DFT results

crystal  space group  experimental value  theory  result
ordered ZnSe0.8S0.2  R3m  ZnSe0.8S0.2 (P63mc): band gap = 2.84 eV (nanostructure, UV-vis absorption edge)  HSE06  calculated minimum direct band gap 2.46 eV; calculated band gap with SOC 2.32 eV; calculated minimum vertical band gap in the presence of SOC 2.32 eV
GaSe2  P-1  -  HSE06  calculated minimum direct band gap 1.36 eV; calculated band gap with SOC 1.34 eV
Tl3US4 (thallium uranium sulfide)  Cmmm  -  HSE06  calculated minimum direct band gap 1.02 eV
NpSn2S4  Cmmm  -  HSE06  calculated minimum direct band gap 0.70 eV